Simulation summary

PBEsol+D3 run on cubic BaCl2 finished: hole effective mass m_h* harmonically averaged over directions = 1.072 m₀
non-SCC DFTB (tight binding) run on C (space group Fd-3m), external pressure of 10 GPa finished: cell volume per atom = 6 Å3/atom; vs lab value: C (Fd-3m) at ambient pressure: volume = 5.67 Å³/atom (diffraction)
DFT (PBEsol) run on MgPb2S2Se (space group I4/mmm) finished: hole effective mass m_h* harmonically averaged over directions = 0.359 m₀, modulus of rigidity (Hill average) = 20.50 GPa, aggregate Young's modulus Y (VRH) = 54.88 GPa, elastic modulus C11 = 98.20 GPa, elastic modulus C12 = 52.25 GPa
vdW-DF-cx run on HfTiN2 (space group R-3m) finished: average DOS within approximately ±0.2 eV of the Fermi level = 0.393 states/eV per atom, Fermi-surface average of v_F = 6.472 10⁵ m/s
revPBE run on AlB2-type VB2 finished: theoretical VBM–CBM gap = 0.0 eV; vs lab value: band gap = 0 eV (a metal, no gap)
GFN1-xTB (tight binding) run on zinc-blende GaP (space group F-43m), -1.5% biaxial strain in the (001) plane finished: cell volume per atom = 22 Å3/atom; vs lab value: unstrained GaP (F-43m): volume = 20.24 Å³/atom (diffraction)
DFT (PBEsol) run on Y2SbP (space group P4/mmm) finished: average DOS within approximately ±0.4 eV of the Fermi level = 0.139 states/eV per atom, modulus of rigidity (Hill average) = 46.77 GPa, aggregate Young's modulus Y (VRH) = 116.2 GPa, ω_max(Γ) of the simulation cell = 221.0 cm⁻¹, E_mix (ref. YSb and YP, both Fm-3m) = 113.4 meV atom⁻¹, Poisson's ratio (Voigt–Reuss–Hill average) = 0.243
DFT (PBEsol) run on K2ZnF4 (space group I4/mmm) (remark: without LO-TO splitting) finished: highest-frequency Γ mode without LO–TO splitting = 423 cm⁻¹